Crystal; Space group; Theory; Average volume per atom [Å^3/atom]; experimental value
MnO; I-4m2; PBE+U; 13.9; MnO (Fm-3m): volume 10.96 Å³/atom (diffraction)